Calculated properties

Formula & Symmetry & Case & Theory & Remark & Calculated smallest direct gap [eV] & experiment \\
\hline
FeOCl-type hafnium chloronitride & - & - & HSE03 & - & 3.031 & HfNCl (R-3m): smallest direct gap = 4.0 eV (powder, optical spectroscopy) \\
carbon & Fd-3m & (111) slab, 10.3 Å film, hydrogen-capped & DFT (PBEsol) & doubtful & 4.407 & bulk C (diamond, Fd-3m): smallest direct gap = 7.02 eV (single crystal, 295 K, type IIb, optical) \\
PbTiCl3I3 & P3 & - & DFT (PBE) & - & 1.185 & - \\
Pb3SSeTe & P3m1 & - & r2SCAN meta-GGA & - & 0.616 & - \\
SnPtS4 & C2/m & - & HSE06@PBE & - & 1.853 & - \\
tin(IV) sulfide & I-42d & - & WC & doubtful: it relaxed to a cell whose proportions differ from the given one's by over 8% & 1.530 & SnS2 (CdI2 type (C6), P-3m1): smallest direct gap = 2.88 eV (direct transition, optical absorption) \\
tetradymite Bi2Te2S & - & - & DFT-LDA & doubtful: the gap is so narrow that the bands may be crossed or inverted & 0.049 & band gap = 0.22 eV (polycrystal, from the Seebeck coefficient against temperature) \\
wurtzite cadmium(II) selenide & - & (10-10) slab, 11.2 Å film & DFT (PBEsol) & - & 1.129 & bulk CdSe (P63mc): band gap = 1.8 eV (0 K) \\